Computed values

| Crystal | Symmetry | Case | experiment | Theory | Remark | Result |
|---|---|---|---|---|---|---|
| CaCd2Sb2 | P-3m1 | at 2 GPa | CaCd2Sb2 (P-3m1) at ambient pressure: thermal conductivity 1.06 W/(m K) (295 K, less the electrons' part, measured total less a negligible Wiedemann-Franz part) | r2SCAN | doubtful | mean clamped-ion dielectric constant 13.29; lattice thermal conductivity at 300 K, averaged over x, y and z 2.581 W/(m K); κL perpendicular to c at 300 K 2.729 W/(m K); κL along the c axis at 300 K 2.284 W/(m K); directionally averaged lattice thermal conductivity at 300 K without isotope scattering 2.595 W/(m K); mean long-wavelength refractive index 3.645 |
| Be4ZnCd3Se8 | No. 1 | - | - | MACE-MPA-0 (machine-learned potential) | - | atomic volume 22.3 Å³ per atom |
| AgTaWMo | No. 47 | - | - | HSE06 | - | compression modulus 231 GPa |
| MnGeO3 | No. 51 | - | - | LDA | not the ground state; doubtful: it includes the strain energy of another functional's geometry | heat of formation -1.65 eV atom⁻¹ |
| Mg2NiPd | No. 225 | constrained to the Mg2NiCu lattice | - | LDA | without LO-TO splitting | highest-frequency Γ mode without LO–TO splitting 330 1/cm |
| RuPtO4 | Cmmm | - | - | HSE12s+SOC | - | atomic volume 10.4 Å³ per atom |
| TaRh | No. 63 | - | - | PBEsol | - | crystal density 14.96 g/cm3; mean nearest-neighbour distance 2.578 Å; unit-cell parameter a 2.857 Å; b lattice parameter 9.928 Å; lattice parameter c 4.443 Å; closest interatomic contact involving rhodium 2.578 Å |
| Ca3SSe2 | No. 71 | - | - | PBEsol | - | lowest optical phonon frequency at Γ (imaginary shown as negative) 108.8 1/cm; mean clamped-ion dielectric constant 5.633; lattice thermal conductivity at 300 K, averaged over x, y and z 9.860 W/(m K); directionally averaged lattice thermal conductivity at 300 K without isotope scattering 10.35 W/(m K); mean long-wavelength refractive index 2.373 |
| SrCo2Ga2 | No. 139 | - | - | PBEsol | - | mean density of states in a window of roughly ±0.2 eV centred on EF 0.422 states/eV per atom; Hill-averaged shear modulus GH 38.26 GPa; VRH Young's modulus 97.45 GPa; c11 144.9 GPa; c12 42.87 GPa; c13 50.95 GPa |
| BeHgGeTe4 | No. 82 | - | - | HSE06 | - | atomic volume 30.4 Å³ per atom |
| ferroelectric LiTaO3 | - | P = 5 GPa | LiTaO3 (hexagonal, R3c) at ambient pressure: a = 5.15, c = 13.77 Å (single crystal); LiTaO3 (trigonal, R3c) at ambient pressure: density 7.45 g/cm³ (single crystal, 298 K) | r2SCAN | - | unit-cell parameter a 5.070 Å; lattice parameter c 13.69 Å; crystal density 7.715 g/cm3; mean nearest-neighbour distance 1.921 Å; smallest first-neighbour distance of lithium 1.984 Å; longest center-to-vertex distance in the Li coordination polyhedron 2.243 Å |
| CsKSeS | No. 156 | - | - | r2SCAN | - | atomic volume 38.2 Å³ per atom |
| InGaS3 | No. 11 | constrained to the InGaSe3 lattice | unstrained InGaS3 (P61): band gap 2.73 eV (imaging spectroscopic ellipsometry) | HISS | - | theoretical direct band gap 2.214 eV |
| TiRu2RhAl2 | No. 99 | - | - | PBEsol | - | atomic volume 13.5 Å³ per atom |
| SrMg2PAs | No. 156 | - | - | PBEsol | - | Debye temperature from elastic constants 391.8 K |
| CaMgRh2N2 | No. 69 | - | - | MS-B86bl | - | mean density of states in a window of roughly ±0.4 eV centred on EF 0.408 states/eV per atom; enthalpy of mixing ΔH_mix from the P42/mmc end members CaRhN and MgRhN 21.92 meV per atom |
| Li3TaSSe3 | No. 160 | - | - | PBEsol | doubtful | me* 1.64 mₑ |
| PbO2 | No. 87 | - | PbO2 (P42/mnm): highest zone-centre phonon 653 cm⁻¹ (Raman) | r2SCAN | without LO-TO splitting | highest-frequency Γ mode without LO–TO splitting 628 1/cm |
| NiNbTe | No. 156 | constrained to the NiSbTe lattice | - | r2SCAN+rVV10 | - | mean density of states in a window of roughly ±0.2 eV centred on EF 0.498 states/eV per atom; ⟨vF⟩ 1.767 10⁵ m/s; spin polarization near the Fermi level 84.73 %; highest spin magnetic moment among all atomic sites 0.641 Bohr magnetons |
| InGaPAs | P2221 | - | - | LDA | - | heat of formation -0.26 eV atom⁻¹ |
| Ag2HgSnS3Se | No. 8 | - | - | r2SCAN | - | unit-cell parameter a 8.290 Å; b lattice parameter 8.166 Å; lattice parameter c 7.298 Å; crystal density 5.781 g/cm3; mean nearest-neighbour distance 2.490 Å; lattice parameter β (conventional cell) 124.3 ° |
| GaSbO4 | No. 14 | - | - | PBEsol | - | compression modulus 188 GPa |
| Ti3MgC | No. 221 | - | - | PBEsol | - | atomic volume 15.0 Å³ per atom |
| CaAg2GeS4 | No. 23 | - | - | PBEsol | - | lowest optical phonon frequency at Γ (imaginary shown as negative) 46.60 1/cm |